How well do first-principles methods describe parascandolaite (KMgF3)?

Shear modulus. Calculations give 43.22 GPa with SevenNet-0 (machine-learned potential) and 43.16 GPa with DFT-PBE. Measurements give 48.86 GPa (perovskite, single crystal, 298 K, Hill average of single-crystal constants, ultrasonic pulse), 48.75 GPa (perovskite, single crystal, 293 K, Hill average of single-crystal constants, ultrasonic pulse) and 48.8 GPa.

C11. Calculations give 122.8 GPa with DFT-PBE and 124.8 GPa with SevenNet-0 (machine-learned potential). In the lab it is 138 GPa and 138.5 GPa (298 K, ultrasonic pulse superposition).

Density. Calculations give 3.008 g/cm³ with DFT-PBE. In the lab it is 3.15 g/cm³ (perovskite, single crystal, 293 K, bulk density).

Static dielectric constant. Calculations give 6.392 with DFT (LDA), 6.905 with DFT-PBE and 6.536 with PBEsol+D3(BJ). Experiment gives 5.98 and 5.39 (single crystal, infrared reflectivity at room temperature).

Volume. Calculations give 14.1 Å³/atom with RPBE, 12.98 Å³/atom with PBE+D3(BJ), 13.31 Å³/atom with SevenNet-l3i5 (machine-learned potential), 12.72 Å³/atom with PET-OMAD-S (machine-learned potential), 13.3 Å³/atom with MACE-MPA-0 (machine-learned potential), 12.63 Å³/atom with DFT-r2SCAN, 11.94 Å³/atom with DFT (LDA), 13.33 Å³/atom with SevenNet-0 (machine-learned potential), 12.63 Å³/atom with DFT-PBEsol, 13.31 Å³/atom with PET-OMat-S (machine-learned potential), 12.94 Å³/atom with SevenNet-l3i5+D3(BJ) (machine-learned potential), 13.29 Å³/atom with DFT-PBE, 12.45 Å³/atom with r2SCAN+D4 and 12.32 Å³/atom with PBEsol+D3(BJ). In the lab it is 12.67 Å³/atom (diffraction) and 12.70 Å³/atom (diffraction).

C12. Calculations give 40.92 GPa with SevenNet-0 (machine-learned potential) and 38.71 GPa with DFT-PBE. Measurements give 43.6 GPa and 44.1 GPa (298 K, ultrasonic pulse superposition).